First-principles data

1. Ba3ZrTi2O9 (Pmm2): vdW-DF2 (remark: doubtful) directional harmonic mean hole mass ⟨1/m<sub>h</sub>*⟩⁻¹ 1.341 m₀
2. HfZrCl8 (P2), -1.5% biaxial strain in the (001) plane: PBE+D3(BJ) lattice parameter a 6.100 Å, b-axis lattice constant 7.283 Å, unit-cell parameter c 6.336 Å, theoretical density 3.433 g/cc, mean NN distance 2.383 Å, distance from chlorine to the closest atom in its first coordination shell 2.310 Å
3. GeSi7 (P-43m): PBE E<sub>form</sub> 0.01 eV/atom
4. trigonal ordered Sn<sub>0.5</sub>Si<sub>0.5</sub>C (#156), +2.4% (0001) biaxial strain: r2SCAN calculated electronic band gap 1.44 eV
5. tetragonal ordered Sn<sub>0.5</sub>Ge<sub>0.25</sub>Si<sub>0.25</sub>O<sub>2</sub> (#82): rigid-ion Morse (force field) c<sub>11</sub> 297.0 GPa, c<sub>12</sub> 321.1 GPa, c<sub>13</sub> 83.32 GPa, c<sub>33</sub> 161.4 GPa, c<sub>44</sub> 30.87 GPa
6. rutile-type silicon dioxide: SevenNet-l3i5+D3(BJ) (machine-learned potential) E − E(P41212) 80.96 meV per atom
7. Fe2CoAl (P4/mmm): PBEsol lattice parameter a 2.701 Å, theoretical density 7.241 g/cc, mean NN distance 2.437 Å
8. AuBr, sheet, +1% biaxial strain in its plane: PBE (remark: without LO-TO splitting) highest optical phonon frequency at Γ 233 1/cm
9. cubic perovskite SRO: PBE (remark: doubtful) volume per atom 12.7 A^3/atom [experiment: SrRuO3 (Pnma): volume 12.08 Å³/atom (diffraction)]
10. trigonal copper aluminum telluride (#156), -0.5% (0001) biaxial strain: PET-MAD-S 1.6+D3(BJ) (machine-learned potential) E<sub>strain</sub> 0.446 meV per atom, mean biaxial stress (tension positive) -0.546 GPa
11. Sr2RuSnO6 (I4/m), +1.6% uniaxial strain along [001]: PBEsol volume per atom 12.7 A^3/atom
12. cubic barium gallium tantalum oxide (Ba<sub>2</sub>GaTaO<sub>6</sub>) (#225): PBEsol theoretical density 7.960 g/cc, mean NN distance 2.167 Å, lattice parameter a 8.034 Å, average Ba-site bond length (12 nearest neighbors) 2.840 Å